WC predicts that HgY (Pm$\bar{3}$m, #221) has a volume of 25 A^3/atom. Experiment gives it a volume of 24.92 Å³/atom (diffraction). rev-vdW-DF2 gives orthorhombic PdS$_{2}$ (-0.5% (001) biaxial strain) a volume of 19 A^3/atom. In experiments on unstrained PdS2 (Pbca), the volume is 18.99 Å³/atom (diffraction). EAM (force field) gives W4Ag3 (Fmm2) (-3% uniaxial strain along [001]) a volume of 17 A^3/atom. PBEsol gives MgZnO2 (P4/mmm) (-3% uniaxial strain along [100]) a volume of 9 A^3/atom. PBEsol gives Li$_{3}$TaSe$_{2}$Te$_{2}$ (F$\bar{4}$3m, #216) a volume of 33 A^3/atom. PET-MAD-S 1.6 (machine-learned potential) gives SnGe (F-43m) (at 6 GPa) a volume of 26 A^3/atom. SevenNet-0 (machine-learned potential) gives LiCuO (Cmcm, #63) a volume of 13 A^3/atom. As measured, LiCuO (I4/mmm) has a volume of 11.50 Å³/atom (diffraction). r2SCAN predicts that Pd$_{6}$GeSi$_{2}$ (P$\bar{6}$2m, #189) (+3% (0001) biaxial strain) has a volume of 15 A^3/atom. MACE-MPA-0 (machine-learned potential) predicts that RuRh (R$\bar{3}$m, #166) has a volume of 14 A^3/atom. PBE+D3(BJ) predicts that VReSTe$_{3}$ (P3m1, #156) (at 4 gigapascals) has a volume of 20 A^3/atom. PBEsol gives Cd$_{2}$SeTe (P$\bar{4}$m2, #115) (-1.6% (001) biaxial strain) a volume of 31 A^3/atom. MACE-MPA-0 (machine-learned potential) predicts that MnPC (Pmm2) has a volume of 10 A^3/atom. LDA predicts that C (P43212) has a volume of 5 A^3/atom. As measured, C (Fd-3m) has a volume of 5.67 Å³/atom (313 K, diffraction). PBE gives GaHfN$_{2}$F (P$\bar{6}$m2, #187) a volume of 12 A^3/atom. PBE+U predicts that LiCo$_{2}$F$_{6}$ (P4$_{2}$nm, #102) has a volume of 11 A^3/atom. PBE gives TiNbRu$_{4}$RhAl$_{3}$ (Amm2, #38) a volume of 14 A^3/atom. PET-OMat-S (machine-learned potential) gives NiIn$_{2}$O$_{4}$ spinel a volume of 13 A^3/atom. GFN1-xTB (tight binding) gives Pb6SnSe7 (I4/mmm) (-2% uniaxial strain along [001]) a volume of 25 A^3/atom. PET-OMat-S+D3(BJ) (machine-learned potential) gives defect chalcopyrite ZnGa$_{2}$Se$_{4}$ (+3% (001) biaxial strain) a volume of 24 A^3/atom. PET-OMat-S (machine-learned potential) gives rock-salt TaC (Fm-3m) a volume of 11 A^3/atom. When it is measured, the volume is 11.04 Å³/atom (diffraction). PBE gives GeAl2SnO6 (R3) a volume of 11 A^3/atom. GFN1-xTB (tight binding) gives CSi$_{11}$ (Cm, #8) a volume of 20 A^3/atom. MACE-MPA-0 (machine-learned potential) gives SnSi$_{7}$ (P$\bar{4}$3m, #215) (+0.5% (001) biaxial strain) a volume of 22 A^3/atom. MACE-MPA-0 (machine-learned potential) gives Hg$_{2}$SSe (P3m1, #156) (+1.2% (0001) biaxial strain) a volume of 29 A^3/atom.